DFT results

Compound & Symmetry & Case & Functional & Remark & Highest phonon wavenumber at q = 0 (without LO–TO splitting) [cm^-1] & experiment \\
\hline
orthorhombic KPH2 & No. 44 & - & PET-MAD-S 1.6 (machine-learned potential) & without LO-TO splitting & 2330 & - \\
cubic IrGe (iridium germanide) & No. 198 & - & HISS & without LO-TO splitting & 234 & - \\
trigonal tricalcium diphosphide & No. 164 & - & DFT (PBEsol) & without LO-TO splitting & 275 & - \\
hexagonal Ti2Sn intermetallic & No. 194 & +3% biaxial strain in the (0001) plane, other dimensions held & PET-OMat-S (machine-learned potential) & without LO-TO splitting & 268 & - \\
Ti3WAu2 & P4/mmm & - & DFT (PBEsol) & without LO-TO splitting & 270 & - \\
trigonal MgCd3Zn2S6 (magnesium cadmium zinc sulfide) & No. 156 & - & PET-MAD-S 1.6 (machine-learned potential) & without LO-TO splitting & 397 & - \\
tetragonal BaVNiP2 (barium vanadium nickel phosphide) & No. 119 & - & r2SCAN meta-GGA & without LO-TO splitting & 410 & - \\
RbAlPH & P63mc & +3% biaxial strain in the (0001) plane, other dimensions held & B3LYP+SOC & without LO-TO splitting & 1656 & - \\
orthorhombic In6PSb5 & No. 21 & +4.5% shear strain between [100] and [010] & PET-MAD-S 1.6+D3(BJ) (machine-learned potential) & without LO-TO splitting & 291 & - \\
Ba2CuO2F2 & I4/mmm & - & WC & without LO-TO splitting & 544 & - \\
monoclinic Al3GaN3As & No. 6 & +1.6% uniaxial strain along [100] & PET-OMat-S (machine-learned potential) & without LO-TO splitting & 700 & - \\
tetragonal CaTiIr2Ge (calcium titanium iridium germanide) & No. 119 & - & HISS & without LO-TO splitting & 300 & - \\
tetragonal AgPt intermetallic & No. 129 & on the lattice of RuPt & HSE06 hybrid DFT & without LO-TO splitting & 254 & - \\
YGaCO & R-3m & -3% uniaxial strain along [1-100] & r2SCAN meta-GGA & without LO-TO splitting & 667 & - \\
cubic Zn3Y intermetallic & No. 221 & - & HSE12 & without LO-TO splitting & 185 & - \\
trigonal TlCdRhCl6 (thallium cadmium rhodium chloride) & No. 149 & +0.5% biaxial strain in the (10-10) plane & PET-OMAD-S (machine-learned potential) & without LO-TO splitting & 313 & - \\
zircon-type bismuth orthovanadate & - & +0.8% uniaxial strain along [100] & PBE0 & without LO-TO splitting & 904 & unstrained BiVO4 (I41/amd): highest zone-centre phonon = 858 cm⁻¹ (Raman) \\
8H-carborundum & - & -1.5% uniaxial strain along [1-100] & DFT (PBEsol) & without LO-TO splitting & 949 & unstrained SiC (3-layer polytype, F-43m): highest zone-centre phonon = 795 cm⁻¹ (Raman) \\
Ta6Te3S & Amm2 & - & rVV10 & without LO-TO splitting & 286 & - \\
Hf3Te2 & I4/mmm & - & r²SCAN+D3(BJ) & without LO-TO splitting & 175 & - \\
tetragonal Mg3Pt2Au intermetallic & No. 123 & +1.5% biaxial strain in the (110) plane & PET-OMAD-S (machine-learned potential) & without LO-TO splitting & 301 & - \\
MgCd3Hg2S6 & P3m1 & - & r2SCAN meta-GGA & without LO-TO splitting & 365 & - \\
orthorhombic ordered In0.75Ga0.25Sb0.25As0.75 & No. 38 & - & SG4 & without LO-TO splitting & 233 & - \\
tetragonal WSi (tungsten silicide) & No. 129 & - & DFT (PBEsol) & without LO-TO splitting & 385 & - \\
hexagonal Al4SiC4 & No. 186 & +2% uniaxial strain along [1-100] & PET-OMat-S+D3(BJ) (machine-learned potential) & without LO-TO splitting & 879 & - \\
orthorhombic NH4At & No. 44 & - & r²SCAN+D3(BJ)-ATM & without LO-TO splitting & 3418 & - \\
trigonal Ta2TiSi2C5 & No. 156 & - & HSEsol & without LO-TO splitting & 826 & - \\
trigonal SrAg2Se2 (strontium silver selenide) & No. 164 & - & MACE-MPA-0 (machine-learned potential) & without LO-TO splitting & 152 & - \\
cubic ordered Mg0.75Zn0.25Te & No. 215 & - & DFT (PBEsol) & without LO-TO splitting & 272 & - \\
B2 FeCo & - & +2.4% biaxial strain in the (110) plane & HSE06 hybrid DFT & without LO-TO splitting & 275 & - \\
rhombohedral CaLaZr2O6 (calcium lanthanum zirconium oxide) & No. 155 & - & SevenNet-l3i5 (machine-learned potential) & without LO-TO splitting & 608 & - \\
monoclinic magnesium metaniobate & No. 12 & - & MACE-MPA-0 (machine-learned potential) & without LO-TO splitting & 856 & MgNb2O6 (Pbcn): highest zone-centre phonon = 906.8 cm⁻¹ (powder, doped, Raman) \\